| Formula | Space group | System | measured | Method | Remark | Result |
|---|---|---|---|---|---|---|
| B2 PdCu | Pm-3m | at 12 GPa | PdCu (CsCl type, Pm-3m) at ambient pressure: a = 2.988 Å | GGA-PBEsol | - | lattice constant a 2.907 Å; density 11.48 g/cm³; mean distance to the nearest neighbour 2.518 Å; shortest distance from Cu to its first shell of neighbours 2.518 Å; longest distance from Cu to its first shell of neighbours 2.518 Å; change in volume -5.449 % |
| BaTaO3 | Pm-3m | - | - | GGA-PBEsol | - | volume 14 Å³/atom |
| AuSbV2O7 | C2 | - | - | LDA+U | doubtful | mean electron mass 1.88 m_e |
| Ge3Si5 | Pmm2 | +4.5% biaxial strain in the (001) plane | - | Tersoff (force field) | without LO-TO splitting | top optical phonon 477 cm-1 |
| TaW6Mo | P2/m | (001) biaxial strain, ε = -2% | - | PET-OMAD-S (machine-learned potential) | - | energy relative to the unstrained cell 17.37 meV/atom; mean in-plane stress, positive in tension -8.909 GPa |
| Pd6Ge2Si | P-62m | +3.6% biaxial strain in the (0001) plane | - | PET-MAD-S 1.6 (machine-learned potential) | - | volume 15 Å³/atom |
| molybdenum monophosphide | P-6m2 | - | highest zone-centre phonon = 409 cm⁻¹ (single crystal, Raman at room temperature) | GGA-PBEsol | without LO-TO splitting | top optical phonon 412 cm-1 |
| Na2PtO6 | R-3 | - | - | GGA-PBE | - | volume 12 Å³/atom |
| W2SeTe3 | P-6m2 | - | - | rev-vdW-DF2 | - | energy of formation -0.2 eV/atom |
| antifluorite dipotassium monosulfide | - | - | - | PBEsol0 | - | calculated band gap 3.9 eV |
| Mo4Re | C2/m | -0.5% biaxial strain in the (001) plane | - | GGA-PBEsol | - | volume 15 Å³/atom |
| InAl2P3 | P3m1 | - | - | SevenNet-l3i5 (machine-learned potential) | - | elastic constant C44 31.13 GPa |
| Mg2CdZnO4 | Pm | - | - | HSE | - | calculated band gap 2.7 eV |
| diniobium pentoxide | P2/m | ε_[010] = -2%, uniaxial | - | r²SCAN | - | hole mass (harmonic mean over directions) 1.786 m_e; energy relative to the unstrained cell 7.170 meV/atom; uniaxial stress, positive in tension -7.459 GPa |
| barium triselenide | P-421m | ε_[100] = -3%, uniaxial | unstrained BaSe3 (BaS3 type, P-421m): density = 5.52 g/cm³ (X-ray powder diffraction); unstrained BaSe3 (P-421m): a = 7.287, c = 4.252 Å (single crystal, single-crystal X-ray diffraction) | GGA-PBEsol | - | lattice constant c 4.159 Å; density 5.815 g/cm³; mean distance to the nearest neighbour 2.618 Å; shortest distance from Ba to its first shell of neighbours 3.277 Å; longest distance from Ba to its first shell of neighbours 4.159 Å; mean transverse strain 1.105 % |
| parascandolaite (potassium trifluoromagnesate) | - | - | volume = 12.70 Å³/atom (diffraction) | RPBE | - | volume 14 Å³/atom |
| Fe2Ru3Ni3 | Pmmm | constrained to the Fe2Co3Ni3 lattice | - | GGA-PBEsol | - | density of states within about 0.2 eV of the Fermi level 1.154 states/eV per atom; spin polarisation near the Fermi level -2.35 %; largest spin moment on one atom 1.966 μB |
| RuCuAl4 | P4/nmm | (001) biaxial strain, ε = +1% | - | r²SCAN | - | density of states within about 0.4 eV of the Fermi level 0.385 states/eV per atom; energy relative to the unstrained cell 1.750 meV/atom; mean in-plane stress, positive in tension 1.885 GPa |
| Al4PN3 | P-43m | - | - | GGA-PBE | - | density 2.924 g/cm³; mean distance to the nearest neighbour 2.004 Å; lattice constant a 4.684 Å; mean distance from the Al site to its 4 nearest neighbours 2.034 Å |
| Al3P2As | Imm2 | (001) biaxial strain, ε∥ = +2.4%, ε⊥ = 0 | - | PET-MAD-S 1.6 (machine-learned potential) | - | energy relative to the unstrained cell 12.38 meV/atom; mean in-plane stress, positive in tension 3.705 GPa |
| Zr3Cu4Ge2 | P-62m | ε_[1-100] = +2%, uniaxial | - | PET-MAD-S 1.6 (machine-learned potential) | - | volume 16 Å³/atom |
| Ni2B | I4/mcm | +2% biaxial strain in the (100) plane, other dimensions held | unstrained Ni2B (I4/mcm): band gap = 0 eV (metallic, no gap) | GGA-PBE | - | calculated band gap 0.0 eV |
| MnCu2P | I41/amd | - | - | GGA-PBE | - | volume 12 Å³/atom |
| Hg4Zn2Se3Te3 | Pm | - | - | PET-OMat-S (machine-learned potential) | - | bulk modulus 39 GPa |